Calculated properties

When gamma-titanium monoaluminide is calculated with DFT (LDA), the ΔHf is -0.4 eV atom⁻¹. Measurements on it find a formation enthalpy of -72.7 kJ/mol. We ran DFT (PBEsol) on AgAuGa2Se4 (P2/m, no. 10) and found that its ΔHf is -0.3 eV atom⁻¹.